crystal & symmetry & system & functional & remark & result & measured \\
\hline
Al1 As1 B1 Sb1 & P3m1 & - & DFT-HSE06 & - & calculated band gap 0.00 eV & - \\
As1 In2 P1 & P-4m2 & +2% strain applied along the [001] axis & DFT-HSE06 & - & calculated smallest direct gap 0.560 eV & - \\
zirconium titanium oxide ZrTiO$_4$ & Pc & - & DFT-HSE06 & - & calculated band gap 4.59 eV & ZrTiO4 (alloy, Pbcn): band gap 3.65 eV (diffuse reflectance at room temperature) \\
intermetallic Y$_2$CoAgBi$_2$ & R3m & - & DFT-PBEsol & - & lattice constant a 4.644 Å; lattice constant c 22.69 Å; density 8.962 g/cm³; mean distance to the nearest neighbour 2.740 Å; shortest distance from Ag to its first shell of neighbours 2.898 Å; longest distance from Ag to its first shell of neighbours 2.979 Å & - \\
S1 Se5 Sn3 & P3m1 & +2% equibiaxial strain in (0001) & PBE+D3(BJ) & - & volume 25.4 Å³/atom & - \\
SbGaNAs & Pm & - & DFT-PBE & - & density of states within about 0.4 eV of the Fermi level 0.215 states/eV per atom & - \\
lead mercury tin telluride Pb$_2$HgSn$_2$Te$_5$ & P4mm & at 4 gigapascals & LDA+SOC & - & calculated band gap 0.00 eV & - \\
intermetallic BaMg$_{14}$Ga & Amm2 & - & DFT (LDA) & - & longest distance from Mg to its first shell of neighbours 3.442 Å & - \\
niobium tungsten sulfide NbW$_3$S$_8$ & Pmm2 & +3.6% equibiaxial strain in (010) & DFT (LDA) & - & density of states within about 0.4 eV of the Fermi level 0.215 states/eV per atom & - \\
barium chromium antimonide BaCrSb$_2$ & I4/mmm & +0.8% strain applied along the [001] axis & DFT-PBEsol & - & mean transverse strain -0.252 % & - \\
Al4 S1 Se2 Te1 & P3m1 & shear strain of +0.75% between the [1-100] and [0001] directions & r²SCAN+rVV10 & - & energy relative to the unstrained cell 0.034 meV/atom; shear stress 0.063 GPa & - \\
chromium gallium oxide CrGa$_2$O$_4$ & Fd-3m & - & DFT-r2SCAN & not the ground state & net moment 0.00 μB/atom & - \\
Cl2 N2 Sn1 Zr1 & - & 2D form, in-plane strain: -1%, biaxial & DFT-PBEsol & - & energy relative to the unstrained cell 2.586 meV/atom; mean in-plane stress, positive in tension -2.094 N/m & - \\
Ni4AgCuSn2 & P4/mmm & - & PET-OMat-S (machine-learned potential) & without LO-TO splitting & top optical phonon 236 cm-1 & - \\
HfSiC2 & P3m1 & - & DFT-PBEsol & without LO-TO splitting & top optical phonon 782 cm-1 & - \\
NaCl-type LaSb & - & +1.5% equibiaxial strain in (001) & DFT-PBE & - & density 6.013 g/cm³; mean distance to the nearest neighbour 3.261 Å; shortest distance from Sb to its first shell of neighbours 3.261 Å; longest distance from Sb to its first shell of neighbours 3.322 Å; strain normal to the (001) plane -0.361 % & - \\
monteponite (CdO) & - & - & DFT-PBE & - & bulk modulus 126 GPa & bulk modulus 148 GPa (halite, static compression) \\
Ag6 Br1 Cl1 O2 & P4/mmm & - & DFT-r2SCAN & doubtful: it includes the strain energy of another functional's geometry & energy of formation -0.26 eV/atom & - \\
potassium lanthanum hafnium oxide KLaHf$_2$O$_6$ & Pmm2 & - & SevenNet-0 (machine-learned potential) & - & lowest optical phonon at the zone centre (negative if imaginary) 28.89 cm⁻¹ & - \\
As4 S3 Se3 & - & 2D form, cell parameters taken from Sb$_4$S$_3$Se$_3$ & HSE06@PBE & - & calculated band gap 1.02 eV & - \\
L12 TiPt$_3$ & - & - & MACE-MPA-0 (machine-learned potential) & without LO-TO splitting & top optical phonon 182 cm-1 & - \\
1T-TiSe$_2$ & P-3m1 & at 1.5 gigapascals & PBE+D3(BJ) & - & volume 19.9 Å³/atom & TiSe2 (P-3m1) at ambient pressure: volume 21.60 Å³/atom (diffraction) \\
tetragonal BaCu$_2$S$_2$ & - & under uniaxial strain of +2% in the [100] direction, other dimensions fixed & PBE+D3 & - & energy relative to the unstrained cell 3.162 meV/atom; uniaxial stress, positive in tension 2.613 GPa & - \\
MgZnTe2 & Cm & - & DFT-r2SCAN & - & mean distance from the Te site to its 4 nearest neighbours 2.726 Å & - \\
tin silicide Sn$_3$Si$_5$ & P-43m & +2.4% strain applied along the [111] axis & DFT-PBEsol & - & calculated smallest direct gap 0.426 eV & - \\
B1 Cu1 Ga1 Se4 & I-4 & - & MACE-MPA-0 (machine-learned potential) & - & shear modulus (Hill average) 21.02 GPa; Young's modulus (Hill average) 54.14 GPa; elastic constant C11 66.75 GPa; elastic constant C12 43.61 GPa; elastic constant C13 29.44 GPa; elastic constant C33 52.18 GPa & - \\
strontium niobium titanium oxide Sr$_2$NbTiO$_6$ & P4/mmm & - & rSCAN & doubtful: it includes the strain energy of another functional's geometry & energy of formation -3.34 eV/atom & - \\
intermetallic Al$_2$Pt & P4/mmm & - & vdW-DF-C09 & - & volume 17.8 Å³/atom & Al2Pt (Fm-3m): volume 17.20 Å³/atom (diffraction) \\
lead titanium tin oxide PbTi$_2$SnO$_6$ & P4/mmm & - & MACE-MPA-0+D3(BJ) (machine-learned potential) & - & volume 12.2 Å³/atom & - \\
H6 Lu1 O6 Y1 & P-6 & - & LAK & - & hole mass (harmonic mean over directions) 1.103 m_e & - \\
magnesium zinc oxide Mg$_3$ZnO$_4$ & Cmmm & +1.2% equibiaxial strain in (001) & HSE06+D3(BJ)-ATM & - & calculated smallest direct gap 5.173 eV & - \\
lithium gallium aluminum germanide Li$_2$GaAlGe$_2$ & Ima2 & - & DFT-PBE & - & density 3.860 g/cm³; mean distance to the nearest neighbour 2.608 Å; lattice constant a 8.538 Å; lattice constant b 8.539 Å; lattice constant c 12.08 Å & - \\